| crystal | symmetry | system | theory | remark | result | experiment |
|---|---|---|---|---|---|---|
| NbWSe2Te2 | P3m1, #156 | - | PBE+D3(BJ) | - | unit-cell parameter a 3.450 angstrom; c-axis lattice parameter 13.07 angstrom; density ρ 8.498 g/cm³; avg. NN distance r_NN 2.627 angstrom | - |
| rock-salt titanium carbide | Fm-3m, #225 | - | GFN1-xTB (tight binding) | - | cell volume per atom 9.8 Å³ per atom | volume 10.13 Å³/atom (diffraction) |
| KGdIr2Se6 | P4/mmm | - | PET-OMat-S (machine-learned potential) | - | K_0 79 GPa | - |
| Sn5Si7 | Cm, #8 | - | DFT (r2SCAN) | - | cell volume per atom 25.7 Å³ per atom | - |
| KGdSiS4 | P2_1/m, #11 | - | PBE+U | - | magnetic moment 1.00 Bohr magnetons per atom | - |
| lithium sulfide | Fm-3m, #225 | in the Li2Se lattice | RPBE | - | calculated minimum vertical band gap 3.513 eV | - |
| TiCo | Pm-3m, #221 | - | vdW-DF-cx | doubtful | magnetic moment 0.08 Bohr magnetons per atom | - |
| Eu3Pd6Ge2 | Im-3m, #229 | - | PBE+U | - | unit-cell parameter a 9.719 angstrom | - |
| NbVNi6 | C2/m, #12 | uniaxial strain ε = -1% along [001] | vdW-DF-C09 | - | electronic density of states near the Fermi level (within about 0.2 eV) 0.535 states/eV per atom; total energy per atom referenced to zero strain 0.582 meV/atom; applied uniaxial stress (σ > 0 for tension) -1.554 GPa | - |
| CdGeO2Br2 | Pmm2, #25 | at a pressure of 1.5 GPa | DFT-LDA | doubtful | electronic density of states near the Fermi level (within about 0.2 eV) 0.043 states/eV per atom | - |
| Fe3CoPt4 | C2/m | - | PET-OMat-S (machine-learned potential) | - | Voigt–Reuss–Hill shear modulus 89.49 GPa; Hill-averaged Young's modulus 231.8 GPa; isotropic Poisson ratio (VRH) 0.295; longitudinal wave speed c_L in a polycrystal 4.521 km/s; aggregate shear-wave velocity V_S 2.437 km/s; Debye temperature (elastic) 337.1 K | - |
| matlockite (PbFCl) | P4/nmm, #129 | at a pressure of 2 GPa | DFT (PBEsol) | doubtful | orientationally averaged effective hole mass (harmonic average) 0.886 mₑ | - |